Computed values

WC gives CoGeN2 [P6_3/mmc] a lowest optical phonon frequency at Γ (imaginary shown as negative) of 64.80 cm-1. PET-MAD-S 1.6 (machine-learned potential) predicts that AgInI4 [I-4] (at 3 GPa) has a lowest optical phonon frequency at Γ (imaginary shown as negative) of 38.32 cm-1. r2SCAN+rVV10 gives NbSi [P2_13] (remark: doubtful: it includes the strain energy of another functional's geometry) a ΔE relative to Cmcm of 133.8 meV atom⁻¹. PET-OMat-S (machine-learned potential) gives NbZrCN [R3m] (remark: without LO-TO splitting) a highest-frequency Γ mode without LO–TO splitting of 602 cm-1. DFT (LDA) gives sodium indate [I-42d] a calculated band gap of 1.38 eV. In the lab, NaInO2 (rhombohedral delafossite, R-3m) shows a band gap of 3.9 eV (powder, diffuse reflectance spectroscopy). hybrid DFT (HSE06) predicts that Ir3Si2 [P-3m1] has a calculated band gap of 0.00 eV. DFT-PBEsol predicts that Cd5Be3Se4Te4 [R3m] (remark: doubtful: the gap is so narrow that the bands may be inverted) has an electron effective mass m* of 0.09 m_0. HISS gives Sn3Ge5 [P-4m2] (-0.75% biaxial strain in the (110) plane) (remark: doubtful) a calculated minimum direct energy gap of 0.349 eV. PBEsol on HSE06 bands + spin-orbit coupling predicts that Mg3HgS4 [P-43m] (-0.75% uniaxial strain along [001]) has a direction-averaged μ_e at room temperature of 195.4 cm²/Vs, an electron mobility along the stress direction at room temperature of 195.0 cm²/Vs and a mean transverse electron mobility (⊥ to the loading axis, 300 K) of 195.6 cm²/Vs. DFT (LDA) gives RbCuC2 [P4/mmm] a formation enthalpy of 0.45 eV/atom. GFN1-xTB (tight binding) predicts that Zr3SSe5 [P3m1] (at 2 GPa) (remark: doubtful: it relaxed to a cell whose proportions differ from the given one's by over 8%) has an average volume per atom of 22.9 A^3/atom. DFT (r2SCAN) gives ZrRuSe [F-43m] a crystallographic density D_x of 8.020 g cm⁻³, a mean nearest-neighbor separation of 2.632 Å, a lattice constant a of 6.079 Å and an average of the 4 shortest interatomic distances from the Se site of 2.632 Å.